First-principles data

Calculations on Ni2MnTe3 in P21/m with r²SCAN yield a density of 6.58 g/cm³, an energy above competing phases of 47 meV/atom, a cohesive energy of 3.51 eV/atom and a states at Fermi level of 0.64 per eV per atom. Calculations on monoclinic Pd7Se2 in P21/c with RPBE yield an adsorption energy of H by RPBE of -0.44 eV. With r2SCAN+rVV10, we obtain for an orthorhombic ZnNiSc(101) slab in Pnma (non-spin-polarized) a work function of 3.62 eV. Calculations on a tetragonal Ga3Ti5(112) slab in I4/mcm with r²SCAN yield a work function of 3.70 eV. With r²SCAN, we obtain for tetragonal HgAg2GeTe4 in I-4 a calculated least direct gap of 0.09 eV. With r²SCAN, we obtain for monoclinic Ta3Bi7O18 in C2/m a calculated band gap of 2.86 eV. Calculations on chalcopyrite MgSiAs2 in I-42d with a fit to the RPA's screening (on r2SCAN's bands) yield an inverse range of the screening of 1.16 Å⁻¹. With r²SCAN, we obtain for Ta2NbW8 in C2/m a volume of 16.4 Å³/atom. With r²SCAN, we obtain for monoclinic RuMnAs2 in P21/m a shear modulus of 65 GPa and a Young's modulus of 162 GPa. With r2SCAN+rVV10, we obtain for monoclinic SiO2 in C2/m an energy of formation of -3.01 eV/atom. When SiO2 (P3121) is measured, the formation enthalpy is -910.9 kJ/mol (298 K, Kubaschewski thermochemical tables). Calculations on a CsCl-type GaNi(110) slab (non-spin-polarized) with r²SCAN yield a surface energy of 1.21 J/m2. With r²SCAN, we obtain for orthorhombic CdZr3O in Cmcm a density of 7.33 g/cm³, an energy above competing phases of 29 meV/atom, a cohesive energy of 5.41 eV/atom and a states at Fermi level of 0.56 per eV per atom. Calculations on ZrNCl in R-3m with r2SCAN+D4 yield a density of 4.45 g/cm³ and an energy above competing phases of -189 meV/atom. Calculations on orthorhombic Tm2BaO4 in Cmcm with the study of doping limits (r2SCAN, against HSE06's band edges) yield a n-type doping limit below the conduction-band bottom of -0.40 eV and a p-type doping limit above the valence-band top of 0.65 eV. With r2SCAN+rVV10, we obtain for monoclinic SbAsTe3 in C2/m a shear modulus of 17 GPa and a Young's modulus of 42 GPa. With r2SCANh, we obtain for tetragonal InCuSiTe4 in I-4 an energy of formation of -0.29 eV/atom.